First-principles data

## Li3AgAuBr5 (Imm2)
PBE+D3(BJ) results
density: 5.621 g/cm³
mean distance to the nearest neighbour: 2.704 Å
lattice constant a: 3.914 Å
lattice constant b: 5.441 Å
lattice constant c: 20.12 Å
mean distance from the Br site to its first shell of neighbours: 2.723 Å

## ZrTi<sub>2</sub>SrO<sub>6</sub> (P4/mmm)
r2SCAN results
density: 5.309 g/cm³
mean distance to the nearest neighbour: 2.070 Å
lattice constant a: 3.890 Å
lattice constant c: 7.661 Å
mean distance from the Zr site to its 12 nearest neighbours: 2.644 Å

## VLaNaO<sub>4</sub> (I4mm), spins alternating (101) planes
PBE results
density: 5.168 g/cm³
mean distance to the nearest neighbour: 2.049 Å

## B<sub>2</sub>NSb (P-6m2)
rev-vdW-DF2 results
density: 4.247 g/cm³
mean distance to the nearest neighbour: 1.940 Å
lattice constant a: 3.361 Å
mean distance from the Sb site to its 3 nearest neighbours: 1.940 Å

## BiVSe4 (P21/m), started as P21
PBEsol results
density: 5.239 g/cm³
mean distance to the nearest neighbour: 2.354 Å
lattice constant a: 6.204 Å
lattice constant c: 6.569 Å
β of the conventional cell: 115.2 °
shortest distance from Bi to another atom: 2.771 Å

## HfAl<sub>2</sub>CaO<sub>6</sub> (Imm2)
PBE results
density: 5.998 g/cm³
mean distance to the nearest neighbour: 1.951 Å
lattice constant a: 5.271 Å
lattice constant b: 7.495 Å
lattice constant c: 5.165 Å
mean distance from the Ca site to its 5 nearest neighbours: 2.358 Å

## Ni<sub>2</sub>Pt<sub>2</sub>Co<sub>2</sub>RuMn (P4/mmm)
PBE results
density: 12.60 g/cm³
mean distance to the nearest neighbour: 2.543 Å
lattice constant a: 3.780 Å
lattice constant c: 14.42 Å
mean distance from the Ru site to its 12 nearest neighbours: 2.632 Å

## Co (Fm-3m)
r2SCAN results
density: 9.055 g/cm³
mean distance to the nearest neighbour: 2.482 Å
lattice constant a: 3.510 Å
mean distance from the Co site to its 12 nearest neighbours: 2.482 Å
observed: density 8.8 g/cm³ (fcc, 298 K), a = 3.55 Å (fcc (β), 293 K)

## L10 FeNi (P4/mmm)
PBE results
density: 8.362 g/cm³
mean distance to the nearest neighbour: 2.519 Å
lattice constant a: 2.519 Å
lattice constant c: 3.585 Å
shortest distance from Ni to another atom: 2.519 Å
observed: a = 2.533, c = 3.582 Å (tetrataenite, tetraauricupride type, primitive tetragonal cell, Z=1); FeNi (tetrataenite, P4/mmm): density 8.28 g/cm³

## Sn<sub>2</sub>PbAu<sub>2</sub>Zn (R3m)
PBEsol results
density: 10.56 g/cm³
mean distance to the nearest neighbour: 2.760 Å
lattice constant a: 4.524 Å
lattice constant c: 24.07 Å
mean distance from the Zn site to its 4 nearest neighbours: 2.741 Å

## orthorhombic ZnB4Ge (Pmmm)
PBEsol results
density: 5.305 g/cm³
mean distance to the nearest neighbour: 1.994 Å
lattice constant a: 3.048 Å
lattice constant b: 3.530 Å
lattice constant c: 5.273 Å
mean distance from the Ge site to its 12 nearest neighbours: 2.497 Å

## MgGeP2 (I-42d)
PBE results
density: 2.926 g/cm³
mean distance to the nearest neighbour: 2.404 Å
lattice constant a: 5.796 Å
lattice constant c: 10.73 Å
mean distance from the Ge site to its 4 nearest neighbours: 2.355 Å
observed: MgGeP2 (sphalerite, F-43m): density 2.92 g/cm³ (298 K, X-ray)

## TiZrBa<sub>2</sub>O<sub>6</sub> (Fm-3m), -1.6% biaxial strain in the (110) plane
PBEsol results
density: 6.399 g/cm³
mean distance to the nearest neighbour: 2.146 Å
shortest distance from O to its first shell of neighbours: 1.942 Å
longest distance from O to its first shell of neighbours: 2.089 Å
strain normal to the (110) plane: 1.084 %

## GaSn (Pm-3m)
PBE results
density: 6.604 g/cm³
mean distance to the nearest neighbour: 3.134 Å
lattice constant a: 3.619 Å
shortest distance from Sn to another atom: 3.134 Å

## Zr2Co2In (P4/mbm)
PBE results
density: 8.064 g/cm³
mean distance to the nearest neighbour: 2.673 Å
lattice constant a: 7.231 Å
lattice constant c: 3.270 Å
mean distance from the Co site to its 9 nearest neighbours: 2.713 Å
observed: a = 7.205, c = 3.316 Å (powder, X-ray diffraction)

## SbGaNAs (P3m1)
PBEsol results
density: 6.005 g/cm³
mean distance to the nearest neighbour: 2.230 Å
lattice constant a: 3.583 Å
lattice constant c: 13.95 Å
mean distance from the Sb site to its first shell of neighbours: 2.277 Å